Calculations on chalcopyrite CGSe [I-42d] with vdW-DF-cx yield a volume of 22 Å³/atom. In experiments on CuGaSe2 (I-42d), the volume is 21.76 Å³/atom (293 K, diffraction).
With DFT-PBEsol, we obtain for columbite-type magnesium metaniobate a static relative permittivity of 22. Experimentally, it has a static permittivity of 21.7 (powder, microwave dielectric measurement).
With rev-vdW-DF2, we obtain for LuMnO<sub>3</sub> (lutetium manganite) [P6<sub>3</sub>cm] a calculated smallest direct gap of 0.61 eV. In experiments on LuMnO3 (P63cm), the smallest direct gap is 1.5 eV (film, direct Tauc plot).
With r2SCAN+D4, we obtain for body-centered cubic columbium a compression modulus of 178 GPa. Measurements on it find a bulk modulus of 170.3 GPa (bcc).
Calculations on BaSm<sub>2</sub>Ti<sub>4</sub>O<sub>12</sub> [Pm] with r2SCAN+rVV10 yield a lattice parameter a of 12.158 Å, a unit-cell edge length b of 7.601 Å, a c-axis lattice parameter of 22.355 Å and a ∠(a, c) of 90.37 °.
With revPBE+D3, we obtain for GdSi [Pnma] a formation energy per atom of -0.9 eV/atom.
With r2SCAN0, we obtain for delta-tantalum(III) nitride a lattice parameter a of 4.372 Å. As measured, TaN (Fm-3m) has a = 4.358 Å (powder).
Calculations on chalcopyrite CdGeP2 [I-42d] with DFT-PBE yield a calculated smallest direct gap of 0.63 eV. As measured, CdGeP2 (I-42d) has a band gap of 1.72 eV (chalcopyrite).
Calculations on aluminate sodalite Ca<sub>4</sub>Al<sub>6</sub>WO<sub>16</sub> [I-43m] with HSEsol yield a calculated electronic band gap of 5.5 eV.
Calculations on monoclinic NiP2 [C2/c] with vdW-DF2 yield a calculated smallest direct gap of 0.71 eV. When NiP2 (C2/c) is measured, the band gap is 0.5 eV (monoclinic, polycrystal, thermal gap extrapolated to 0 K, resistivity vs temperature).
Calculations on face-centered cubic elemental rhodium with vdW-DF3-opt2 yield a volume of 14 Å³/atom. Experiment gives it a volume of 13.75 Å³/atom (diffraction).
With r2SCANh, we obtain for LiEuPSe<sub>4</sub> [Ama2] a spin magnetic moment μ<sub>S</sub> on the europium atom of 6.91 μ_B.
Calculations on orthorhombic strontium hafnium oxide [Pnma] with r2SCAN0 yield a formation energy per atom of -3.7 eV/atom. Experiment gives SrHfO3 (Pnma) a formation enthalpy of -1784 kJ/mol (298 K, Kubaschewski's thermochemical tables).
Calculations on cubic cadmium(II) selenide [F-43m] with r2SCAN+rVV10 yield an atomization energy per atom of 2.74 eV/atom. In the lab, CdSe (P63mc) shows a cohesive energy of 108.8 kcal/mol (atomization energy per formula unit).
With rev-vdW-DF2, we obtain for Na<sub>5</sub>Al<sub>3</sub>F<sub>14</sub> [P4/mnc] a formation energy per atom of -3.4 eV/atom. Experiment gives it a formation enthalpy of -7580 kJ/mol (298 K, thermochemical tables).
Calculations on scheelite-type calcium molybdenum oxide (using the r²SCAN-relaxed structure) with G0W0 from r2SCAN yield a calculated smallest direct gap of 5.68 eV. Experimentally, CaMoO4 (I41/a) has a band gap of 4.5 eV (tetragonal scheelite, single crystal, optical absorption).